crystal & symmetry & system & theory & remark & result & experiment \\
\hline
orthorhombic Mg$_{3}$MoP$_{4}$ & Pmn2$_{1}$ & - & HSE06 & - & d$_{max}$ from Mg to its first coordination shell 2.591 Å & - \\
tetragonal Zn$_{2}$PAt & I$\bar{4}$2d & - & PET-MAD-S 1.6+D3(BJ) (machine-learned potential) & - & formation energy per atom -0.4 eV per atom & - \\
Hg3Zn3Se4Te2 & Cm & at 1.5 GPa & r2SCAN & - & d$_{max}$ from Zn to its first coordination shell 2.636 Å; ΔV/V$_{0}$ -2.704 % & - \\
rhombohedral AsScSeTe$_{2}$ & R$\bar{3}$m & - & r²SCAN+rVV10 & - & calculated band-gap energy 0.6 eV & - \\
1T-PdSe$_{2}$ & - & under uniaxial strain of +1% in the [0001] direction & rev-vdW-DF2 & without LO-TO splitting & top zone-centre optical mode 221 cm⁻¹ & unstrained PdSe2 (orthorhombic puckered pentagonal layered, Pbca): highest zone-centre phonon = 271.5 cm⁻¹ (300 K, Raman) \\
hexagonal Pt$_{5}$Rh & P$\bar{6}$2m & - & PET-OMat-S (machine-learned potential) & - & formation energy per atom 0.1 eV per atom & - \\
tetragonal CaNbNO$_{2}$ & P4mm & - & MACE-MPA-0 (machine-learned potential) & - & atomic volume 14 Å^3/atom & - \\
trigonal AlB$_{2}$As$_{3}$ & P3m1 & - & DD-RSH-CAM & - & calculated E$_{g}$^dir 1.601 eV & - \\